LDA gives the (010) facet of MoNbW in Fmm2 (slab thickness = 9.0 Å) a D(E) averaged from about 0.2 eV below to about 0.2 eV above E_F of 0.731 states/eV per atom.
rVV10 gives a 2D sheet of S4SbV in P2/m (thickness 1 layer) (remark: doubtful) a WF of 5.8 eV.
r²SCAN+rVV10 gives a 2D sheet of 2H-tungsten telluride (2-layer-thick film) a harmonic average of the effective mass of holes over crystal directions of 0.388 mₑ.
PBEsol predicts that a V_Te^{0} center in PtSeTe in P3m1 (27-atom cell, chemical potentials of the pure elements) (remark: doubtful: it includes the strain energy of another functional's geometry) has a formation enthalpy of 2.4 eV.
LDA gives GeHf2O6Zn in R3 an E_f of -2.9 eV per atom.
SCAN predicts that Li3Na5O4 in P-43m (remark: doubtful: it includes the strain energy of another functional's geometry) has a mixing enthalpy with respect to Fm-3m Li2O and Fm-3m Na2O of 109.1 meV/atom.
PBE gives a film with its surfaces parallel to the (110) planes of GaH2LiNa (thickness ≈ 8 Å, indices referred to the ordered cell, Ag substituted for the outermost Na) a separation of the outermost nuclei along the surface normal of 7.021 Å and a substituent–host NN distance in the slab of 1.926 Å.
LDA gives a film with its surfaces parallel to the (001) planes of ruthenium metal (Ru) (thickness ~10 Å, Cu replacing the outermost Ru atoms) a D(E) averaged from about 0.2 eV below to about 0.2 eV above E_F of 1.355 states/eV per atom.
PBE+D3(BJ) predicts that a sheet of Fe2SeTe in P4/nmm (2 layers) has a WF of 4.7 eV.
PET-MAD-S 1.6 (machine-learned potential) predicts that the (100) facet of PtSi2Zr in Pmn2_1 (slab thickness = 8.1 Å) has a γ_surf of 1.5 J/m2.
PBE gives the (11-20) facet of AlGaPSb in R3m (slab thickness = 6.1 Å) a D(E) averaged from about 0.2 eV below to about 0.2 eV above E_F of 0.232 states/eV per atom.
r²SCAN predicts that a Si_Ti^{0} center (next to 3 Ge and 7 Si) in GeSi3Ti2 in C2 (periodic cell with 36 atoms) has a D(E) averaged from about 0.4 eV below to about 0.4 eV above E_F of 0.378 states/eV per atom.
r²SCAN+rVV10 gives the (11-20) facet of CdClHO in P6_3mc (slab thickness = 3.7 Å) (remark: doubtful: it includes the strain energy of another functional's geometry) a γ_surf of 0.5 J/m2.
Experiment gives bulk Bi2Te2Se (R-3m) a band gap of 0.29 eV (maximum of Bi2Te3-Bi2Se3 alloy series, near this composition). PBE+D4 predicts that a sheet of Bi2Te2Se in R-3m (3 layers) has a calculated electronic band gap of 0.4 eV.
Measurements on MoSi2 (I4/mmm) find a formation enthalpy of -31.48 kcal/mol (298 K). r²SCAN predicts that C11b molybdenum disilicide (remark: doubtful: it includes the strain energy of another functional's geometry) has an E_f of -0.5 eV per atom.
PBE gives the (001) facet of magnesium metasilicate (MgSiO3) in Pnma (slab thickness = 4.8 Å) a γ_surf of 1.1 J/m2.
PET-OMat-S (machine-learned potential) gives CSi2 in P3m1 a volume of 13 A^3/atom.
PBE+D3(BJ) predicts that the (110) facet of diamond-cubic germanium (16.1 Å layer with hydrogen surface passivation) (remark: doubtful) has a calculated electronic band gap of 0.4 eV.
As measured, CdSiAs2 (chalcopyrite, I-42d) has an electron affinity of 3.85 eV. PBEsol gives the (11-20) facet of cadmium silicon arsenide (CdSiAs2) in R3m (slab thickness = 8.2 Å) an E_vac − E_CBM of 4.6 eV.
Experimentally, InAs (F-43m) has a volume of 27.79 Å³/atom (diffraction). PET-OMat-S (machine-learned potential) predicts that zinc-blende indium(III) arsenide has a volume of 30 A^3/atom.
When Al0.5Ga1.5O3 (alloy, monoclinic beta, C2/m) is measured, the band gap is 5.15 eV (film, XPS energy loss onset). HSE06@PBE predicts that AlGa3O6 in Cm has a calculated largest energy gap near the Fermi level of 4.184 eV and a calculated gap between the highest occupied and lowest unoccupied levels of 4.184 eV.
r²SCAN+D3(BJ)-ATM predicts that Cs7K5In2As6 in Pm (remark: doubtful: it includes the strain energy of another functional's geometry) has a mixing enthalpy with respect to P21/m Cs6InAs3 and P21/m K6InAs3 of 32.49 meV/atom.
SevenNet-0 (machine-learned potential) predicts that Co2Cr3FeO8 in R-3m (remark: not the ground state) has a S-wave velocity of the polycrystalline material of 2.998 km s⁻¹ and a Debye characteristic temperature from elastic data of 453.1 K.
PBE gives the (010) facet of CoFe2Pt in Immm (slab thickness = 8.5 Å) a D(E) averaged from about 0.2 eV below to about 0.2 eV above E_F of 1.015 states/eV per atom, a spin polarisation in the vicinity of the Fermi level of -68.11 % and a max. atomic spin moment m_s of 2.955 Bohr magnetons.
Experimentally, bulk As2In3P (alloy, F-43m) has a band gap of 0.7 eV (0 K, transmission edge and photoluminescence). HSE06 gives the (100) facet of As2In3P in Imm2 (slab thickness = 8.5 Å) a calculated electronic band gap of 1.7 eV.
Experiment gives bulk AgAlO2 (R-3m) an optical gap of 3.6 eV (powder, diffuse reflectance). PBE gives the (11-20) facet of delafossite silver aluminum oxide in R-3m (slab thickness = 5.8 Å) a calculated electronic band gap of 1.5 eV.
r²SCAN gives a 2D sheet of 2H-vanadium disulfide (4-layer-thick film) a WF of 5.9 eV.
PET-MAD-S 1.6+D3(BJ) (machine-learned potential) gives Cd2SeTe in P-4m2 a volume of 31 A^3/atom.
AM05 gives B6CoMo6Ni in C2/m (remark: doubtful: it includes the strain energy of another functional's geometry) a mixing enthalpy with respect to Cmcm Mo3CoB3 and Cmcm Mo3NiB3 of -2.538 meV/atom.
In experiments on PbZr0.5Ti0.5O3 (alloy), the bulk modulus is 76 GPa (ceramic, sample possibly porous). PBEsol gives PZT 50/50 (Pb2ZrTiO6) in P4mm a bulk elastic modulus of 113 GPa.
PBE predicts that a sheet of Sn3ZnO4 (remark: doubtful) has an E_vac − E_CBM of 2.3 eV.
PBEsol predicts that Co2GeNiSi2Ti3 in Pm has a D(E) averaged from about 0.4 eV below to about 0.4 eV above E_F of 0.760 states/eV per atom and a mixing enthalpy with respect to P-6 Ti3Co3GeSi2 and P-6 Ti3Ni3GeSi2 of 4.135 meV/atom.